DD-RSH-CAM with spin-orbit coupling gives InNbO4 (space group P2/c) a calculated electronic band gap of 5.87 eV.

r2SCAN predicts that Co5Si2B (space group I4/mcm) has a mass density of 7.56 g/cm^3, a formation energy with respect to competing phases of 27 meV/atom, a cohesive energy of 5.19 eV/atom and a D(EF) of 0.46 per eV per atom.

r2SCAN predicts that a (001)-oriented surface of Sm4RhCu3 (space group Pmm2) has a ΔE_ads of undissociated CO2 at the r²SCAN level of -3.06 eV.

r²SCAN+D4 predicts that a (10-1)-oriented surface of VS2I2 (space group P-1) has a surface energy σ of 0.20 J/m².

HSE06 predicts that GaSiTe (space group P-3m1) has a calculated electronic band gap of 1.73 eV.

RPBE predicts that a (110)-oriented surface of Au2ZnAl (space group P4mm) has a RPBE adsorption energy of H of 0.32 eV, a RPBE adsorption energy of O of 0.50 eV and a RPBE adsorption energy difference E_ads(H) − E_ads(O) of -0.18 eV.

r²SCAN+rVV10 predicts that a (100)-oriented surface of Ho3CBi (space group Pm-3m) has a surface energy σ of 0.99 J/m².

HSE06 gives Nd2Sn2O7 (space group Fd-3m) a HSE06 bulk modulus of 182 GPa, a modulus of rigidity from HSE06 of 96 GPa and a HSE06 Young's modulus of 245 GPa. In the lab, it shows a bulk modulus of 199.2 GPa (powder, ultrasonic resonance).

LDA gives a (103)-oriented surface of Ti2Ta3Mo4 (space group I4/mmm) a surface energy σ of 2.98 J/m².

r2SCAN predicts that a (121)-oriented surface of TmPt3Si2 (space group Imma) has a surface energy σ of 0.95 J/m².

r2SCAN predicts that 4H hexagonal Ag has a mass density of 10.35 g/cm^3, a formation energy with respect to competing phases of 3 meV/atom, a cohesive energy of 2.87 eV/atom and a D(EF) of 0.26 per eV per atom. In experiments on Ag (Fm-3m), the density is 10490 kg/m³ (>99% pure) and the cohesive energy is 69.12 kcal/mol (heat of atomization).

r²SCAN+rVV10 predicts that TlO(CH4N2)(CH4PO3N2)(CH5PO3N2)2(OH)2 (space group P1) (remark: the magnetic order is undecided) has a maximum atomic magnetic moment μ_max of 0.80 μ_B, a spontaneous magnetization of 0.05 T and an energy by which FM order is favored over the best competing order of 1 meV per magnetic atom.